Calculated properties

crystal	symmetry	system	measured	theory	result
Sr2TeF2	I4/mmm	-	-	r2SCAN	heat of formation -3.35 eV atom⁻¹
AgCuB2Se4	I-4	temperature: 900, bands: hse06, carriers: electrons, doping: 19	-	perturbation theory (r²SCAN)	ε∞ used in AMSET 8.5
TlYSe4	I4/mcm	(001) surface	-	r²SCAN+rVV10	VBM depth below vacuum 3.64 eV
Zn4Al12GeN2O27	P-1	-	-	r²SCAN+rVV10	density 4.12 g cm⁻³; cohesive energy of the solid 5.69 eV atom⁻¹
Co4Ga2O9	P-3c1	-	-	r2SCAN	heat of formation -1.53 eV atom⁻¹
Mg4Al2Te7	C2	-	-	r2SCAN	G 14 GPa; Young's modulus 37 GPa
SbTeBr	Pnma	-	-	r²SCAN+D4	volume 33.3 A^3/atom
Zn3Al3N5	R3m	-	-	HSE06	heat of formation -0.71 eV atom⁻¹
Ni4BeSi	P4/mmm	-	-	r2SCAN	magnetic moment 0.00 μB/atom
lead(II) tungstate-III	-	-	PbWO4 (I41/a): band gap 4.7 eV (thermoluminescence and photocurrent)	HSE06	theoretical band-gap energy 4.19 eV
HgAlSbTe	Pmn21	-	-	HSE06 with spin-orbit coupling	linear spin-splitting coefficient at the conduction band minimum (HSE06) 0.18 eV Å; overall uniaxial spin fraction at the conduction band minimum in HSE06 100 %; HSE06+SOC band gap indirectness (E_dir − Eg) 0.00 eV; HSE06 overall share of valence-band-edge spins along a single axis 99 %; valley splitting at the valence band maximum (HSE06) 0.000 meV; relative weight of the Rashba component in the HSE06 conduction-band-edge spin texture 44 %
MnGe7O16	Immm	-	-	HSE06	magnetic moment 0.00 μB/atom
NaLi2In3Se3S3	Cm	-	-	r²SCAN+rVV10	theoretical direct band gap 1.81 eV
ordered Sr0.25Ca0.75Si2	P-3m1	-	-	r2SCAN	bulk modulus 64 GPa
CoRu3Ga4	Im-3m	-	-	r2SCAN	heat of formation -0.30 eV atom⁻¹
Cu2SCl	I-42d	-	-	r2SCAN	density 4.34 g cm⁻³; signed distance to the hull of all other phases (positive above) 11 meV atom⁻¹; cohesive energy of the solid 3.46 eV atom⁻¹; D(EF) 0.86 per eV per atom
CuBe3AlO5	P3m1	-	-	r²SCAN+U	volume 8.0 A^3/atom
KBa3Hf2Nb2O12	P4/mmm	-	-	r²SCAN+rVV10	G 111 GPa; Young's modulus 278 GPa
Pb3SeS2	I4/mmm	-	-	r2SCAN	heat of formation -0.66 eV atom⁻¹
HfTa3Nb4	Im-3m	-	-	anisotropic Eliashberg theory in r²SCAN	anisotropic Eliashberg Tc (r2SCAN) 15.6 K
NaLi7Mg4Cd4Bi8	I-4m2	-	-	r²SCAN+rVV10	volume 26.4 A^3/atom
nisbite (nickel diantimonide)	-	-	-	r2SCAN	G 49 GPa; Young's modulus 126 GPa
Sr3LaTi4N8	P2_1/m	-	-	r²SCAN+DMFT at 600 K with no U on the anions	DMFT optical spectral weight below 0.5 eV relative to band theory 103 %; DMFT-calculated visible light transmission (VLT) through a 10 nm metal layer 74 %; solar absorptance αs of a planar surface (DMFT) 75 %; DMFT-calculated linear absorption coefficient for 5000 nm light 20.4 per μm; DMFT reflectance at 5000 nm 85 %; paramagnetic gap from the DMFT optics calculation 0.0 eV
CaBC5	Amm2	-	-	PBEsol	magnetic moment 0.00 μB/atom